Calculations on PdCrO2 (C2/m) with DFT (PBEsol) yield an average DOS within approximately ±0.4 eV of the Fermi level of 0.336 states/eV per atom and a largest on-site spin moment of 2.143 Bohr magnetons. In the lab, PdCrO2 (delafossite, R-3m) shows an ordered moment of 2.2 μB (single crystal, for Cr, 2 K, single-crystal neutron diffraction).
With rigid-ion Morse (force field), we obtain for ZrO2 (P42/nmc) (-3.6% biaxial strain in the (001) plane) (remark: doubtful) a strain energy Es of 72.23 meV atom⁻¹ and an average in-plane stress (tensile positive) of -31.00 GPa.